Calculated properties

BaCoTeO6 in P312, #149, start: r²SCAN
functional: spin-polarised G0W0@r2SCAN
E(lowest empty d) − E_CBM (G0W0, r2SCAN starting point): 0.00 eV

thorium diselenide in Pnma, #62
functional: r2SCAN+rVV10
formation enthalpy: -2.04 eV atom⁻¹

Y2ZrPd3Al3 in Amm2, #38
functional: r2SCAN with the coupling to phonons
r2SCAN electronic specific heat coefficient γ, including any spin-orbit correction: 21.74 mJ/(mol K²)

BaAgIn4 in Cmcm, #63
functional: GGA-PBEsol
formation enthalpy: -0.33 eV atom⁻¹

MgRh3H in Pm-3m, #221
functional: linear response in r2SCAN
λ: 0.31

calcium pyrovanadate in P-1, #2
functional: r²SCAN
electronic part of the relative permittivity (εel): 3.78
lowest optical phonon frequency at Γ: 63 cm⁻¹
highest optical phonon frequency for q → 0 including the nonanalytic term: 992 cm⁻¹
mean polar phonon frequency: 161 cm⁻¹

Y8As4S3 in C2/m, #12
functional: r²SCAN
phonon-limited resistivity at 300 K along the most conductive direction (r2SCAN): 44.95 μΩ cm

Ag2CdSiSe2S2 in Pc, #7
functional: r²SCAN
modulus of rigidity: 15 GPa
E-modulus: 41 GPa

monoclinic sulphur hexafluoride
functional: r2SCAN+rVV10
density ρ: 2.95 g/cc
formation energy with respect to competing phases: -654 meV per atom
E_coh: 3.11 eV atom⁻¹
expt.: SF6 (phase not stated): density 2.863 g/cm³ (77.95 K)

Cu2HgSiTeS3 (001) in Cm, #8
functional: r2SCAN+rVV10
remark: perhaps lowered by a distortion
surface energy per unit area: 0.73 J m⁻²

Sr2W2N5 in C2/m, #12
functional: r²SCAN
net spin moment: 0.00 Bohr magnetons per atom

BaP8 in P-1
functional: AMSET without the carriers' screening of phonons (r2SCAN's bands fitted to HSE06's, with spin-orbit coupling)
AMSET-calculated hole mobility μh at 900 K: 8 cm²/(V s)
maximum p-type power factor at 900 K from AMSET: 9.3 μW/(cm K²)
S (AMSET, p = 10¹⁹ cm⁻³, T = 900 K): 476 μV/K
maximum p-type thermoelectric figure of merit at 900 K (assumed κL): 0.70
AMSET hole mobility along the second-best axis at 900 K: 8 cm²/(V s)
intrinsic hole–polar-phonon scattering rate at 900 K: 175.0 per ps

spinel cadmium thioaluminate (210)
functional: r²SCAN
surface energy per unit area: 0.68 J m⁻²

monoclinic Cu2SiS3
functional: HSE
theoretical Eg: 2.51 eV
expt.: band gap 2.56 eV (powder)

Nd3AgSiS7 in P63
functional: r²SCAN
remark: 4f levels left out
theoretical minimum direct band gap: 2.24 eV

Rb2CuTaTe4 in Fddd, #70, temperature: 600, bands: hse06, carriers: electrons, doping: 19
functional: phonons at Γ and the response to a field (r2SCAN+rVV10)
ε_static as supplied to AMSET: 8.1
effective polar phonon frequency in energy units: 10 meV

orthorhombic perovskite yttrium cobaltite
functional: HSE
highest Γ-point phonon frequency without LO–TO splitting (HSE06): 704 cm⁻¹
IR intensity of the strongest mode (HSE06): 650 km/mol per formula unit
ΣI_IR/V (all modes, HSE06): 80.41 km/mol per Å³
HSE06-calculated ratio of the strongest infrared line's strength to the summed strength of all lines: 16 %

Ba2CoTeO6 in C2/m
functional: HSE
cell volume per atom: 13.9 Å3/atom

Ca2Pd2In in C2/c, #15
functional: phonons alone in PBEsol, at 300 K
electron mean free path at 300 K: 16.6 nm

Ba2O in P4/nmm, #129
functional: r²SCAN
minimum plasma energy over polarizations: 0.67 eV
intermediate-to-maximum principal plasma frequency ratio: 1
solar absorptivity of a planar surface: 55 %
visible light transmission (VLT) at 10 nm film thickness: 59 %
−ε′/ε″ (633 nm): 0.00
reflectivity at 633 nm: 37 %

Cd3Zn2TeSe4 in Imm2, #44
functional: r2SCAN+rVV10
cell volume per atom: 26.8 Å3/atom

Zn3Ni4Sb2O12 (001) in C2/c, #15, alternative slab cut
functional: r2SCAN+U
remark: may be polar
surface energy per unit area: 1.37 J m⁻²

Ti4NiSb2 in I4/mcm, #140
functional: r²SCAN
density ρ: 6.33 g/cc
formation energy with respect to competing phases: 41 meV per atom
E_coh: 4.59 eV atom⁻¹
density of states at the Fermi level: 0.51 per eV per atom

BaY2S4 in Pnma, (101) surface
functional: r²SCAN
surface energy per unit area: 0.75 J m⁻²